Calculated properties

SnCuS2 [P4mm], external pressure of 2 GPa | rVV10 | mean density of states in a window of roughly ±0.4 eV centred on E_F 0.400 states/eV per atom
MoSeTe, sheet, in-plane strain: -0.75%, biaxial | DFT-PBEsol | average nearest-neighbor distance 2.588 angstrom | vertical height h between the lowest and highest atoms 3.933 angstrom | shortest center-to-vertex distance in the Mo coordination polyhedron 2.491 angstrom | maximum distance from Mo to its first-shell neighbors 2.795 angstrom
ordered Zr0.5Ti0.5O2 [I-4m2] | DFT-PBE | computed lowest direct bandgap 2.477 eV [lab value: Zr0.5Ti0.5O2 (alloy, Pbcn): band gap = 3.65 eV (diffuse reflectance at room temperature)]
WS2, sheet | DFT-PBEsol | ionisation energy 5.7 eV
33R-SiC [R3m], +0.8% uniaxial deformation along [0001] | DFT-r2SCAN | m_e* 0.47 m0 [lab value: unstrained SiC (phase not stated): electron mass = 0.6 m_e]
ordered Ga0.75Al0.25P0.5Sb0.5 [Fmm2] | PET-OMat-S (machine-learned potential) | formation energy from the elements -0.2 eV/atom
LiTaS3 [R3c] | DFT-PBEsol | computed E_g 0.9 eV
CdInAlO4 [Imma], strained +2.25% in shear between [001] and [100] | DFT-PBE | E_strained − E_unstrained 1.590 meV/atom | shear component of the stress tensor 1.762 GPa
MnZnO2 [Cm] | DFT-PBEsol | a-axis lattice constant 5.485 angstrom | b-axis length 3.274 angstrom | cell parameter along the c axis 5.408 angstrom | mass per unit volume 5.210 g/cm^3 | average nearest-neighbor distance 1.974 angstrom | conventional unit-cell parameter β 90.66 °
alpha-rhombohedral B, strained +2.4% in shear between [1-100] and [0001] | DFT-PBE | harmonic mean of the directional hole effective masses 0.282 m0 [lab value: unstrained B (β-rhombohedral, R-3m): hole mass = 1.8 m_e]
CuPt-ordered Ga0.5Al0.5As [R3m] | GFN1-xTB (tight binding) | shear modulus (VRH average) 22.71 GPa | Young's modulus E in the Hill approximation 59.32 GPa | elastic stiffness constant C11 74.11 GPa | elastic stiffness constant C12 31.12 GPa | elastic stiffness constant C13 32.63 GPa | elastic stiffness constant C33 132.2 GPa
Ca2VN3 [C2/c] | DFT-PBEsol | average volume per atom 14 A^3/atom [lab value: volume = 14.09 Å³/atom (293 K, diffraction)]